Simulation summary

Within rev-vdW-DF2, a neutral vacant C site (site 1 of 4) in MoSi3C4 (P3m1, trigonal) (32-atom cell) (remark: doubtful: the average over energy may be far from the value at the Fermi level itself, and can even change the other way) is found to have a near-Fermi-level density of states (DOS, window half-width ≈ 0.4 eV) of 0.321 states/eV per atom.
TaMoSTe3 (P3m1, trigonal) was studied in r²SCAN+rVV10 (remark: doubtful), where its near-Fermi-level density of states (DOS, window half-width ≈ 0.4 eV) equals 0.466 states/eV per atom.
Within LDA, Zr3CN2 (P-3m1, trigonal) is found to have a near-Fermi-level density of states (DOS, window half-width ≈ 0.4 eV) of 0.284 states/eV per atom.
Within GGA-PBEsol, Mg2SnGeO6 (R3) is found to have an average volume per atom of 10.4 Å^3/atom.
α-iron(II) sulphate was studied in MACE-MPA-0 (machine-learned potential), where its average volume per atom equals 12.3 Å^3/atom. Experiment gives FeSO4 (Pnma) a volume of 11.81 Å³/atom (293 K, diffraction).
Within PET-OMat-S (machine-learned potential), SnGaCa2 (Amm2, orthorhombic) is found to have an enthalpy of formation of -0.58 eV/atom.
A neutral Mn-on-Ti antisite in MnTi3O8 (P6_3mc, hexagonal) (24-atom cell) was studied in GGA-PBE, where its computed largest gap near EF equals 1.530 eV and its computed energy gap between occupied and unoccupied states equals 1.530 eV.
Within r²SCAN+SOC, the (100) facet of barium monosilicide (BaSi) (Cmcm, orthorhombic) (9.9 Å film) is found to have a near-Fermi-level density of states (DOS, window half-width ≈ 0.2 eV) of 0.626 states/eV per atom.
Within LDA, a sheet of rhombohedral BiI3 (R-3) (1 layer) is found to have an ionisation energy of 6.60 eV. Experiment gives BiI3 (R-3) an ionisation energy of 6 eV (film, ultraviolet photoelectron spectroscopy).
Within GGA-PBE, NiPtSi2 (Pmc2_1, orthorhombic) (remark: doubtful: it includes the strain energy of another functional's geometry) is found to have an enthalpy of formation of -0.58 eV/atom.
NbZrCN (P3m1, trigonal) was studied in GGA-PBE (remark: doubtful: it includes the strain energy of another functional's geometry), where its enthalpy of formation equals -1.17 eV/atom.
A neutral Pd-on-In antisite in InPd2Sb (P4/mmm, tetragonal) (32-atom cell) was studied in GGA-PBEsol, where its avg. 1NN radial relaxation around the defect (+ outward, − inward) equals 0.081 angstrom and its maximum atomic displacement in the host lattice equals 0.168 angstrom.
The (10-10) facet of cesium calcium tribromide (CsCaBr3) (P6_3/mmc, hexagonal) (13.4 Å film) was studied in r²SCAN, where its specific surface energy equals 0.08 J m⁻².
Within HSE03, the (001) surface of rock-salt PbSe (Fm-3m) (15.3 Å film) is found to have an ionisation energy of 4.60 eV.
Within LDA, TiHfN2BrCl (Pm, monoclinic) (remark: doubtful) is found to have an electron band mass of 0.46 mₑ.
A neutral Al-on-In antisite (next to 1 Bi and 3 P) in In2Al2P3Bi (Pm, monoclinic) (32-atom cell, from the pure elements) was studied in r²SCAN, where its energy of formation equals -0.51 eV.
A Hf dopant on a Zr site in Mo2Zr (I4_1/amd, tetragonal) (under -0.8% of biaxial strain in the (001) plane, 1 in 8) was studied in PET-MAD-S 1.6 (machine-learned potential), where its energy of substitution equals -0.10 eV.
Within PBE+D3(BJ), PtSnZr2S8 (C2/m, monoclinic) is found to have a density ρ of 4.935 g cm⁻³, an average nearest-neighbour interatomic distance of 2.470 angstrom, a lattice parameter a of 11.34 angstrom, a lattice parameter b of 7.229 angstrom, a unit-cell parameter c of 8.226 angstrom and a β angle of the conventional unit cell of 131.3 deg.
Within GGA-PBEsol, Pb2Ge5Si5 (P3m1, trigonal) is found to have a lattice parameter a of 4.074 angstrom and a unit-cell parameter c of 20.13 angstrom.
The (100) facet of NiPtW (Imm2, orthorhombic) (5.4 Å film) was studied in MACE-MPA-0 (machine-learned potential), where its specific surface energy equals 2.54 J m⁻².
The (110) facet of rock-salt lithium chloride (Fm-3m, cubic) (16.1 Å film) was studied in GGA-PBEsol, where its conduction band minimum below the vacuum level equals 1.47 eV.
A neutral As vacancy (site 1 of 6) in InAlAs2 (P1) (24-atom cell) was studied in GGA-PBEsol (remark: doubtful), where its total spin moment per cell equals 0.051 μB and its maximum site-projected spin moment equals 0.004 μB.
Within GGA-PBEsol, a Pb dopant on a Ga site in Ga4ZnCdO8 (F-43m, cubic) (1 in 8) is found to have an energy of substitution of 3.72 eV.
WMoPb2O8 (I-4, tetragonal) was studied in PET-OMat-S (machine-learned potential), where its G_VRH equals 22.87 GPa, its Young's modulus (Voigt–Reuss–Hill average) equals 61.49 GPa, its ω_max(Γ) of the simulation cell equals 853.4 cm⁻¹, its excess enthalpy over a mechanical mixture of I41/a PbWO4 and I41/a PbMoO4 equals 0.491 meV per atom, its VRH Poisson's ratio equals 0.345 and its polycrystalline longitudinal elastic wave velocity vl equals 3.641 km/s.
Within PBE0@PBE, a (110) film of KCl (about 11 Å thick, with Rb for the outermost K) is found to have a conduction band minimum below the vacuum level of 0.74 eV.
Within GGA-PBE, the (110) surface of diamond cubic Si (Fd-3m) (3.8 Å film, hydrogen-capped) is found to have an ionisation energy of 5.11 eV.
Within GGA-PBEsol, the (11-20) surface of CdAg (P-6m2) (7.5 Å film) is found to have a specific surface energy of 0.92 J m⁻².
Within GGA-PBEsol, a Ti dopant on a Re site in AlRe2 (I4/mmm, tetragonal) (1 in 18) is found to have an energy of substitution of -0.05 eV.
A two-dimensional crystal of hexagonal H2CdO2 (2 layers) was studied in r²SCAN+D3(BJ) (remark: doubtful), where its hole eff. mass (directional harmonic avg.) equals 1.143 mₑ.
Within LDA, the (110) facet of Ti2CN (P4/mmm, tetragonal) (6.4 Å film) is found to have an electron work function of 3.79 eV.
Within r²SCAN+rVV10, an In dopant on a Sn site (site 1 of 2) in Sn2Au (Pbca, orthorhombic) (1 in 16) (remark: doubtful: it includes the strain energy of another functional's geometry) is found to have an energy of substitution of -0.02 eV.
Within PBE+D4, a neutral Na vacancy (site 1 of 4) in Na6Cl5I (Cmmm) (24-atom cell) is found to have a total spin moment per cell of 1 μB and a maximum site-projected spin moment of 0.355 μB.